Task: estimate the HISS result for tetragonal Ta<sub>2</sub>Si (ditantalum silicide) (space group I4/mcm) (under uniaxial strain of -1.2% in the [100] direction).
Answer: theoretical band gap 0.0 eV
Experiment gives unstrained Ta2Si (I4/mcm) a band gap of 0 eV (metallic, no gap).

Task: estimate the HSEsol result for AgHg2GaTe4 (space group I-42m) (-1.2% biaxial strain in the (001) plane).
Answer: theoretical band gap 0.6 eV

Task: estimate the r²SCANh result for cubic ZrS<sub>2</sub> (zirconium(IV) sulfide) (space group Fd-3m).
Answer: theoretical band gap 1.3 eV
Experiment gives ZrS2 (P-3m1) a band gap of 1.82 eV.

Task: estimate the HSE06 result for hexagonal molybdenum ditelluride (under uniaxial strain of -0.5% in the [0001] direction).
Answer: theoretical band gap 1.2 eV
Experimentally, unstrained MoTe2 (2H, P63/mmc) has a band gap of 0.86 eV (300 K, near-infrared transmission in diamond anvil cell).

Task: estimate the rVV10 result for monoclinic Pb<sub>2</sub>ZnO<sub>2</sub>I<sub>2</sub> (space group C2/m).
Answer: theoretical band gap 2.1 eV

Q: What does LDA (VWN) give for tetragonal Zr<sub>4</sub>LiZn<sub>3</sub> (space group P4/mmm)?
A: The theoretical band gap is 0.0 eV.

Q: What does PBEsol give for hexagonal Ti<sub>4</sub>Ni<sub>3</sub> (space group P6/mmm)?
A: The theoretical band gap is 0.0 eV.

Q: What does HSE06 give for orthorhombic NbCrCo (space group Imma) (P = 12 GPa)?
A: The theoretical band gap is 0.0 eV.

Q: What does LDA give for cubic Ag<sub>3</sub>NbS<sub>4</sub> (space group P-43m)?
A: The theoretical band gap is 1.5 eV.

Task: estimate the PBEsol result for Rh2GaB2 (space group I4/mmm).
Answer: theoretical band gap 0.0 eV

Task: estimate the GW (G0W0 from PBE) result for cubic Sr<sub>2</sub>RuH<sub>6</sub> (space group Fm-3m).
Answer: theoretical band gap 3.6 eV

Q: What does r2SCAN give for L12 TaCo3 (space group Pm-3m) (+0.75% biaxial strain in the (001) plane)?
A: The theoretical band gap is 0.0 eV.

Task: estimate the HSE06 result for rhombohedral Sc<sub>2</sub>Fe<sub>3</sub>Ir (space group R-3m).
Answer: theoretical band gap 0.0 eV

Q: What does DD-r²SCANH give for GaAl2PAs2 (space group I-4m2) (+2% uniaxial strain along [001], other dimensions held)?
A: The theoretical band gap is 2.1 eV.

Q: What does HSE03 give for monoclinic MgRuO<sub>4</sub> (space group P2/c)?
A: The theoretical band gap is 0.0 eV.

Task: estimate the revPBE0 result for trigonal SnPbS<sub>4</sub> (space group P3m1) (superlattice, 1/1 stacking).
Answer: theoretical band gap 1.9 eV

Task: estimate the HSE06 result for trigonal Mg<sub>3</sub>Zn<sub>5</sub>S<sub>5</sub>Se<sub>3</sub> (space group P3m1).
Answer: theoretical band gap 2.6 eV

Q: What does r2SCAN give for tetragonal Na<sub>2</sub>LiNbS<sub>4</sub> (space group P-42m)?
A: The theoretical band gap is 3.1 eV.

Q: What does HISS give for tetragonal Li<sub>2</sub>GaF<sub>5</sub> (space group P4/mmm)?
A: The theoretical band gap is 8.5 eV.

Q: What does AM05 give for orthorhombic Cs<sub>3</sub>Br<sub>2</sub>Cl (space group Cmcm)?
A: The theoretical band gap is 4.4 eV.

Task: estimate the HSEsol+SOC result for Ta2Pd (space group P4/nmm) (+1.5% shear strain between [001] and [100]).
Answer: theoretical band gap 0.0 eV

Q: What does HSE06 give for Hg4SnGe3S4 (space group P3m1) (on the lattice of Hg4SnPb3S4)?
A: The theoretical band gap is 1.2 eV.

Task: estimate the HSE06 result for trigonal ScSnIO<sub>6</sub> (space group P312) (+1.2% biaxial strain parallel to (0001)).
Answer: theoretical band gap 2.2 eV

Q: What does GLLB-SC give for magnesite (magnesium carbonate) (+1.5% biaxial strain parallel to (0001))?
A: The theoretical band gap is 8.6 eV.